First-principles data

## SnZrSrBaO$_6$ (space group Pmmm, orthorhombic)
mBJ results
theoretical band gap: 4.60 eV

## Hf$_2$Si, film, in (101) orientation,, about 10 Å thick, with Ge for the outermost Si
r²SCAN results
theoretical band gap: 0.00 eV

## YNbO4 (space group P21)
GGA-PBEsol results
theoretical band gap: 2.61 eV
experiment: YNbO4 (C2/c): band gap = 4.1 eV

## (100)-oriented Ru$_2$LaAs$_2$ surface (space group I4/mmm, tetragonal), 8.4 Å film
r²SCAN results
theoretical band gap: 0.00 eV
experiment: bulk Ru2LaAs2 (I4/mmm): band gap = 0 eV (a metal, no gap)

## NaAgH2F4 (space group C2/m)
GGA-PBEsol results
theoretical band gap: 2.38 eV

## (11-20)-oriented ZnPbSSe surface (space group P3m1, trigonal), 7.9 Å film
HSE results
remark: doubtful: the cells may differ in a second way, such as a distortion that only some of them made, so their differences needn't come from the stated change
theoretical band gap: 2.24 eV

## wurtzite BP (space group P6$_3$mc, hexagonal)
GGA-PBE results
theoretical band gap: 1.08 eV
experiment: BP (F-43m): band gap = 2.0 eV (300 K)

## CrCuS$_2$ (space group R3m, rhombohedral)
GGA-PBEsol results
remark: doubtful: the gap is so narrow that the bands may be crossed or inverted
theoretical band gap: 0.12 eV
experiment: CrCuS2 (R3m): band gap = 0.83 eV (nanostructure, UV-vis-NIR absorption)

## LuAlGa2O6 (space group Cm)
MS2 results
theoretical band gap: 2.67 eV

## (0001)-oriented trigonal Te surface, 11.9 Å film
PBE+SOC results
theoretical band gap: 0.00 eV
experiment: bulk Te (P3121): band gap = 0.33 eV

## (100)-oriented alpha-PbO$_2$ surface (space group Pbcn, orthorhombic), 7.6 Å film
HSE results
theoretical band gap: 1.28 eV
experiment: bulk PbO2 (β, P42/mnm): optical gap = 1.7 eV

## (001)-oriented rocksalt BiSc surface (space group Fm-3m, cubic), 11.9 Å film
GGA-PBEsol results
theoretical band gap: 0.00 eV

## (010)-oriented Si$_2$GeN$_4$ surface (space group P2$_1$/m, monoclinic), 7.4 Å film
LDA results
theoretical band gap: 1.03 eV

## Ti$_3$Zn$_2$O$_8$ (space group R-3m, rhombohedral)
RPBE results
theoretical band gap: 2.04 eV

## CuAu-ordered In$_{0.5}$Ga$_{0.5}$P
HSE06@PBE results
theoretical band gap: 1.79 eV
experiment: In0.5Ga0.5P (alloy, F-43m): band gap = 1.98 eV

## AlN (space group F-43m, cubic)
PBE0@PBE results
theoretical band gap: 5.20 eV
experiment: band gap = 5.4 eV (zincblende, 298 K)